First-principles data

Formula; Symmetry; System; Theory; Result; observed
Mg4Hg2STe5; P3m1; -; DFT-HSE06; calculated band gap 0.00 eV; -
Mg2CdSn2S5; R3m; -; DFT-r2SCAN; formation energy -0.93 eV/atom; -
RbBrI6; R-3m; -; DFT (LDA); mean electron effective mass 0.21 m_e; -
MnVSe3; P21/m; -; TM; "density of states within about 0.2 eV of the Fermi level 0.393 states/eV per atom; largest spin moment on one atom 3.498 μB"; -
NaYbSe2; P63/mmc; -; DFT-HSE06; volume 25.0 Å³/atom; NaYbSe2 (R-3m): volume 24.67 Å³/atom (298 K, diffraction)
WRu3FeSi5; P4mm; -; DFT-HSE06; volume 12.1 Å³/atom; -
TaNb10; C2/m; at a pressure of 5 GPa; GFN1-xTB (tight binding); volume 18.1 Å³/atom; -
In4Pd6SnPb; C2/m; +0.5% biaxial strain in the (100) plane; PET-OMat-S (machine-learned potential); "energy relative to the unstrained cell 0.313 meV/atom; mean in-plane stress, positive in tension 0.532 GPa"; -
AgCuBi; I4/mmm; on the lattice of AgCuSn; DFT-HSE06; calculated band gap 0.00 eV; -
HfMoCN; R3m; -; PET-MAD-S 1.6 (machine-learned potential); "shear modulus (Hill average) 120.0 GPa; Young's modulus (Hill average) 313.1 GPa; elastic constant C11 421.5 GPa; elastic constant C12 190.6 GPa; elastic constant C13 191.9 GPa; elastic constant C33 415.6 GPa"; -
NaFeAlH6; P312; +1.5% biaxial strain in the (0001) plane; DFT-HSE06; calculated band gap 3.47 eV; -
ScBiO4; Cmmm; -0.5% biaxial strain in the (010) plane; vdW-DF3-opt1; "energy relative to the unstrained cell 1.031 meV/atom; mean in-plane stress, positive in tension -2.260 GPa"; -